{"formula": "SnNiAg2", "sg": "Pm, monoclinic", "xc": "DFT-PBEsol", "atomic volume [Å³ per atom]": 17}
{"formula": "AlGaLu2O6", "sg": "Cm, monoclinic", "xc": "SevenNet-l3i5 (machine-learned potential)", "atomic volume [Å³ per atom]": 12}
{"formula": "Zn4CdMgO6", "sg": "P2/m, monoclinic", "case": "-0.8% (001) biaxial strain", "xc": "DFT-PBE", "atomic volume [Å³ per atom]": 11}
{"formula": "GaB3N3P", "sg": "Pmm2, orthorhombic", "xc": "PBE+D3(BJ)", "atomic volume [Å³ per atom]": 12}
{"formula": "ScB3N4", "sg": "Imm2", "xc": "r²SCAN+D3(BJ)", "atomic volume [Å³ per atom]": 11}
{"formula": "BaPCl", "sg": "Cc, monoclinic", "case": "-3% (001) biaxial strain", "xc": "DFT-PBEsol", "atomic volume [Å³ per atom]": 29}
{"formula": "Zr3HfO8", "sg": "I-42m, tetragonal", "xc": "PET-MAD-S 1.6 (machine-learned potential)", "atomic volume [Å³ per atom]": 11}
{"formula": "TiO2", "sg": "C2221, orthorhombic", "xc": "DFT-PBEsol", "atomic volume [Å³ per atom]": 24, "measured": "TiO2 (P42/mnm): volume 10.40 Å³/atom (diffraction)"}
{"formula": "Sn8CoAu", "sg": "C222, orthorhombic", "xc": "DFT-PBEsol", "atomic volume [Å³ per atom]": 23}
{"formula": "Pt4SiGe3", "sg": "Pm", "case": "+1% biaxial strain in the (010) plane", "xc": "MACE-MPA-0 (machine-learned potential)", "atomic volume [Å³ per atom]": 16}
{"formula": "ZrSi2O6", "sg": "C222, orthorhombic", "xc": "DFT-PBEsol", "atomic volume [Å³ per atom]": 17}
{"formula": "SnInMn3", "sg": "Pnma, orthorhombic", "xc": "DFT-PBE", "atomic volume [Å³ per atom]": 17}
{"formula": "1T-NiTe2", "case": "uniaxial [0001] strain of -1%", "xc": "PBE+D3(BJ)", "atomic volume [Å³ per atom]": 22, "measured": "unstrained NiTe2 (P-3m1): volume 22.94 Å³/atom (diffraction)"}
{"formula": "Ni3PtSi4", "sg": "Pmc21, orthorhombic", "case": "-1.5% (001) biaxial strain", "xc": "PET-MAD-S 1.6 (machine-learned potential)", "atomic volume [Å³ per atom]": 13}
{"formula": "CoPd5Si2Ge", "sg": "Pm, monoclinic", "xc": "DFT-PBEsol", "atomic volume [Å³ per atom]": 14}
{"formula": "Ti2PbSrO6", "sg": "I-42m, tetragonal", "case": "+3% (001) biaxial strain", "xc": "DFT-PBEsol", "atomic volume [Å³ per atom]": 12}
{"formula": "Cd4S2SeTe", "sg": "P3m1, trigonal", "case": "P3m1 site ordering, fraction of unlike pairs = 40%", "xc": "Stillinger-Weber (force field)", "atomic volume [Å³ per atom]": 28}
{"formula": "TaNbW2Te8", "sg": "P-6m2", "xc": "DFT (LDA)", "atomic volume [Å³ per atom]": 25}
{"formula": "V3HfSi4", "sg": "Pm, monoclinic", "xc": "PET-OMat-S (machine-learned potential)", "atomic volume [Å³ per atom]": 14}
{"formula": "CO2-V", "xc": "DFT-PBEsol", "atomic volume [Å³ per atom]": 8, "measured": "CO2 (Pa-3): volume 14.82 Å³/atom (150 K, diffraction)"}
{"formula": "SnHfSr2O6", "sg": "I4/m, tetragonal", "xc": "DFT (LDA)", "atomic volume [Å³ per atom]": 13}
{"formula": "Mg4GeSiO8", "sg": "C2/m, monoclinic", "xc": "MACE-MPA-0 (machine-learned potential)", "atomic volume [Å³ per atom]": 10}
{"formula": "TcN", "sg": "Pm-3m, cubic", "case": "pressurized to 6 GPa", "xc": "MACE-MPA-0 (machine-learned potential)", "atomic volume [Å³ per atom]": 11}
{"formula": "TiBa2Te4", "sg": "I4/mmm, tetragonal", "xc": "PET-OMAD-S (machine-learned potential)", "atomic volume [Å³ per atom]": 35}